DFT results

| Formula | Symmetry | System | Functional | Remark | Result | lab value |
|---|---|---|---|---|---|---|
| AgBr3 | R-3m | - | r²SCAN | - | lowest optical phonon at the zone centre (negative if imaginary) 48.61 cm⁻¹ | - |
| Cd2YPO6 | R-3 | - | GGA-PBEsol | without LO-TO splitting | highest zone-center phonon 785 cm-1 | - |
| La2NbAsO8 | I-4m2 | +1% biaxial strain parallel to (100) | r²SCAN | - | energy relative to the unstrained cell 2.609 meV/atom; mean in-plane stress, positive in tension 2.594 GPa | - |
| Ti4GaSn | C2/m | - | GGA-PBEsol | - | bulk modulus 127 GPa | - |
| Ba2IrCu | R3m | - | SevenNet-0 (machine-learned potential) | - | lowest optical phonon at the zone centre (negative if imaginary) 48.24 cm⁻¹ | - |
| Ta3CrMo2Co3Pt3 | P-1 | - | r²SCAN | doubtful | volume 15 Å³/atom | - |
| La2Ni3Ge | P-6m2 | -1% biaxial strain parallel to (0001) | MACE-MPA-0 (machine-learned potential) | - | volume 20 Å³/atom | - |
| POFCl2 | P21/c | at 6 GPa | HSE06+D3(BJ) | - | lowest optical phonon at the zone centre (negative if imaginary) 59.77 cm⁻¹ | - |
| TaNiGa | F-43m | +1% biaxial strain parallel to (001) | PET-OMat-S (machine-learned potential) | - | volume 16 Å³/atom | - |
| GaSbSeTe2 | C2/m | same cell size and shape as ScSbSeTe2 | BEEF-vdW | - | theoretical band gap 0.0 eV | - |
| BaFCl | P4/nmm | on the lattice of EuFCl | DD-PBE0 | - | theoretical band gap 7.3 eV | - |
| NaFeI4 | I-4 | - | r²SCAN | - | formation energy -0.9 eV/atom | - |
| Ta2Ti3Ni | R-3m | - | MACE-MPA-0 (machine-learned potential) | - | lowest optical phonon at the zone centre (negative if imaginary) 56.74 cm⁻¹ | - |
| La2AsTe | R-3m | - | r²SCAN+SOC | - | formation energy -1.9 eV/atom | - |
| HgZn3S2Te2 | P3m1 | - | SG4 | - | elastic constant C44 13.40 GPa; Poisson's ratio (Hill average) 0.354; longitudinal speed of sound in a polycrystal 3.605 km/s; transverse speed of sound in a polycrystal 1.712 km/s; elastic Debye temperature 196.6 K | - |
| body-centered cubic Mo | - | under uniaxial strain of -1% in the [110] direction | spline MEAM (force field) | - | volume 16 Å³/atom | unstrained Mo (Im-3m): volume = 15.57 Å³/atom (diffraction) |